Simulation summary

| compound | symmetry | theory | remark | result | measured |
|---|---|---|---|---|---|
| rhombohedral GdPtAl4Ge2 | No. 166 | PBEsol | - | enthalpy of formation -0.7 eV per atom | - |
| monoclinic Ca3V2O8 | No. 5 | PBEsol | - | conduction-band effective mass 2.30 m_0 | - |
| orthorhombic ScGa2N3 | No. 38 | r2SCAN | - | conduction-band effective mass 0.16 m_0 | - |
| β-InSe | P63/mmc | evGW0@PBEsol | - | computed minimum direct energy gap 1.274 eV | band gap = 1.28 eV |
| tetragonal Fe9Co2Mn | No. 123 | PBEsol | - | elastic stiffness constant C13 180.8 GPa; elastic stiffness constant C33 311.3 GPa; elastic stiffness constant C44 148.2 GPa; maximum local spin moment 2.540 μB; Hill-averaged Poisson ratio 0.295; longitudinal sound velocity v_l (polycrystalline) 6.508 km s⁻¹ | - |
| monoclinic TeBr3 | No. 8 | HSE06+D3 | - | computed minimum direct energy gap 2.932 eV | - |
| monoclinic MgAgGaTe3 | No. 8 | TASK | doubtful | directional harmonic mean hole mass ⟨1/m_h*⟩⁻¹ 0.636 m_0 | - |
| Ag2CuRu2 | I4/mmm | HSE06 | - | cell volume per atom 15 Å^3/atom | - |
| SnHg4Se2Te3 | R3m | PET-MAD-S 1.6 (machine-learned potential) | without LO-TO splitting | highest-frequency Γ mode without LO–TO splitting 148 cm⁻¹ | - |
| rhombohedral In3Se3S | No. 166 | PBEsol | - | bulk modulus B 54 GPa | - |
| Cd3Zn3S2Se4 | Pm | PBEsol | - | conduction-band effective mass 0.09 m_0 | - |
| monoclinic TaCdI4 | No. 12 | r²SCAN+D3(BJ) | doubtful: the cells may be in different spin or electronic states, so their differences needn't come from the stated change | cell volume per atom 34 Å^3/atom | - |